First-principles data

Q: What does r²SCAN give for AgCoTi [I4mm, tetragonal] (at p = 7.5 GPa)?
A: The volume per atom is 14 Å^3/atom.

As measured, unstrained BiVO4 (Pbcn) has a volume of 13.46 Å³/atom (diffraction).
Task: estimate the r²SCAN result for tetragonal scheelite BiVO4 [I41/a] (+1.6% biaxial strain in the (001) plane).
Answer: volume per atom 13 Å^3/atom